Calculated properties

According to r²SCAN, CdHgSSe (Pmm2, orthorhombic) has an elastic Debye temperature of 168.6 K.

According to PBE+U, FeRuVO6 (P42nm) has a volume of 10.6 Å³ per atom.

At the PBE level, Cu4CoNiSn2 (Amm2, orthorhombic) (uniaxial [001] strain of -2.4%) shows a lattice constant a of 4.352 Å, a lattice constant b of 5.397 Å, a lattice constant c of 9.363 Å, a density of 9.199 g/cm³, a mean distance to the nearest neighbour of 2.581 Å and a shortest distance from Cu to its first shell of neighbours of 2.534 Å.

At the PET-OMat-S (machine-learned potential) level, In2Ga3AlAs6 (Cm, monoclinic) (+2% [100] uniaxial strain, lateral dimensions fixed) shows an energy relative to the unstrained cell of 3.482 meV/atom and a uniaxial stress, positive in tension of 2.141 GPa.

According to PBE+U, K3Mn6O13 (C2/m, monoclinic) has a lattice constant a of 14.98 Å, a lattice constant b of 3.957 Å, a lattice constant c of 9.006 Å and a β of the conventional cell of 97.90 °.

At the HSE06@PBE level, CdZnSeTe (R3m) (+1.6% biaxial strain in the (0001) plane) shows a calculated band gap of 1.35 eV.

According to PBEsol, InGaAlSb3 (Imm2, orthorhombic) (under biaxial strain of +2% in the (100) plane, other dimensions fixed) has a lowest optical phonon at the zone centre (negative if imaginary) of 43.52 cm⁻¹.

According to AM05, ferroelectric orthorhombic hafnium dioxide (uniaxial [100] strain of +2%) has a calculated smallest direct gap of 4.624 eV. As measured, unstrained HfO2 (monoclinic, P21/c) has a smallest direct gap of 5.61 eV (powder, 300 K, diffuse reflectance).

According to PET-MAD-S 1.6 (machine-learned potential), gamma-CuBr (F-43m) (-0.8% uniaxial strain along [110]) has a lowest optical phonon at the zone centre (negative if imaginary) of 136.4 cm⁻¹.

At the PBE level, Lu2Hf2Ni3As8 (P-4m2, tetragonal) shows a largest spin moment on one atom of 0.000 μB.

At the LDA level, TiWO5 (Amm2, orthorhombic) (uniaxial [010] strain of -0.8%) shows a volume of 12.6 Å³ per atom.

According to GW (G0W0@PBE), InAl2N3 (P3m1, trigonal) (biaxial ε∥ = -3%, (0001) plane) has a calculated smallest direct gap of 1.897 eV.

According to PBE, Ru2TiAl3 (Pmmm, orthorhombic) (remark: without LO-TO splitting) has a highest zone-center phonon of 380 cm⁻¹.

At the r²SCAN level, cubic SrNbO3 (at 5 gigapascals) shows a calculated band gap of 0.00 eV.

At the LDA level, Fe3Co4Ni5 (P2/m, monoclinic) shows a magnetic moment of 1.41 μB per atom.

According to PBE+U, Li2CuCoO3 (P42/mnm, tetragonal) has a magnetic moment of 0.29 μB per atom.